crystal  space group  case  method  remark  maximum zone-center phonon frequency (no LO-TO splitting) [1/cm]  expt.
BaMg2P2O8  No. 148  -  r2SCAN  without LO-TO splitting  1172  -
Ba2SrIn2O6  C2/m  -  PBEsol  without LO-TO splitting  653  -
zinc-blende HgSe  F-43m  -1% uniaxial strain along [111]  LDA  without LO-TO splitting  138  unstrained HgSe (F-43m): highest zone-centre phonon = 132 cm⁻¹ (far-infrared reflectivity)
Cs3H2F  No. 71  (001)-plane biaxial strain: +1.5%, cell clamped out of plane  r2SCAN  without LO-TO splitting  597  -